Calculated properties

| compound | symmetry | case | functional | remark | result | measured |
|---|---|---|---|---|---|---|
| MgZn2-type ScRe$_2$ | - | - | MACE-MPA-0 (machine-learned potential) | - | V/N 17.5 Å3/atom | volume = 17.23 Å³/atom (diffraction) |
| fluorite-type PtSn2 | Fm-3m | Pb substituting for Pt, 1 in 8 | DFT (r2SCAN) | doubtful | electronic density of states near the Fermi level (within about 0.4 eV) 0.474 states/eV per atom | - |
| Sr$_2$Ca$_2$Bi$_2$S | I4/mmm | - | hybrid DFT (HSE06) | doubtful: it includes the strain energy of another functional's geometry | E$_f$ -1.40 eV per atom | - |
| BaAu$_{11}$Zn | C2/m | - | DFT (PBEsol) | - | E$_f$ -0.23 eV per atom | - |
| hexagonal lanthanum bromide | - | (0001) surface plane, 11.1 Å film | hybrid DFT (HSE06) | - | nearest-neighbor distance averaged over all atoms 3.017 angstrom; film thickness t from the outermost nuclear positions 9.483 angstrom; smallest interatomic separation 2.924 angstrom | - |
| NbFeNiGa | I-4m2 | (100) surface plane, 3.8 Å film | mBEEF | - | calculated band gap 0.00 eV | - |
| VPd$_3$ | P6$_3$/mmc | (0001) surface plane, 6.6 Å film | DFT (PBEsol) | - | electronic density of states near the Fermi level (within about 0.2 eV) 0.805 states/eV per atom; DOS spin polarization near E$_F$ 58.40 %; maximum atom-resolved spin moment 0.919 μ_B | - |
| ordered Mo$_{1.5}$W$_{0.5}$OsTe$_4$ | P1 | - | PBEsol+U | - | calculated band gap 0.36 eV | - |